First-principles data

Q: What does PBE give for SnBi2Se2S (space group #44)?
A: The electronic density of states near the Fermi level (within about 0.2 eV) is 0.470 states/eV per atom.

Task: estimate the PBE result for magnesium zirconium trioxide (space group #8).
Answer: density ρ 4.399 g/cm³, mean distance to the closest neighbouring atom 2.034 angstrom, unit-cell edge length a 15.20 angstrom, unit cell dimension b 3.229 angstrom, lattice parameter c 7.784 angstrom and conventional-cell β 104.1 degrees

Task: estimate the PET-OMat-S (machine-learned potential) result for RhCo3 (space group #166).
Answer: volume per atom 11.9 Å³/atom

Q: What does optB86b-vdW give for aluminum orthoniobate (space group #115) (at 10 GPa)?
A: The calculated E_g (direct) is 2.347 eV.

Task: estimate the PBE result for SiAs2O7 (space group P63/m) (on the lattice of SiP2O7) (remark: without LO-TO splitting).
Answer: ω_max(Γ) 1204 cm⁻¹

Task: estimate the LDA result for cinnabar-type HgO (space group P3121).
Answer: volume per atom 13.9 Å³/atom
As measured, HgO (Imm2) has a volume of 16.13 Å³/atom (diffraction).

Task: estimate the r2SCAN result for Cd2AsI (space group #160).
Answer: E_form -0.40 eV/atom

Q: What does SevenNet-0 (machine-learned potential) give for Ba2PbSnO6 (space group P4/mmm)?
A: The wavenumber of the lowest-lying optical phonon at the Brillouin zone centre (negative if imaginary) is 71.92 cm⁻¹.

Q: What does PBEsol give for Pb2HfTiO6 (space group Amm2)?
A: The density ρ is 9.247 g/cm³, the mean distance to the closest neighbouring atom is 2.041 angstrom, the unit-cell edge length a is 4.018 angstrom, the unit cell dimension b is 7.986 angstrom, the lattice parameter c is 8.247 angstrom and the average distance from the Hf site to its 6 nearest neighbors is 2.069 angstrom.

Q: What does PBE give for Tl3ClBr2 (space group #187) (-2.4% biaxial strain in the (0001) plane)?
A: The calculated E_g (direct) is 2.190 eV.

Q: What does rSCAN give for WPI (space group #187) (at 8 GPa)?
A: The electronic density of states near the Fermi level (within about 0.2 eV) is 0.431 states/eV per atom.

Q: What does PET-OMat-S (machine-learned potential) give for Ta2InC (space group #194)?
A: The volume per atom is 15.8 Å³/atom.

Task: estimate the PBE result for ScYN2 (space group P3m1).
Answer: bulk modulus B 128 GPa

Task: estimate the PBEsol result for Pb2TiSnO6 (space group Pmm2) (on the lattice of Pb2ZrSnO6).
Answer: average electron effective mass 0.46 m_0

Task: estimate the PET-MAD-S 1.6 (machine-learned potential) result for HgZn2Sn3P6 (space group #115).
Answer: wavenumber of the lowest-lying optical phonon at the Brillouin zone centre (negative if imaginary) 38.05 cm⁻¹

Q: What does MACE-MPA-0 (machine-learned potential) give for FePtNi (space group #156)?
A: The volume per atom is 13.2 Å³/atom.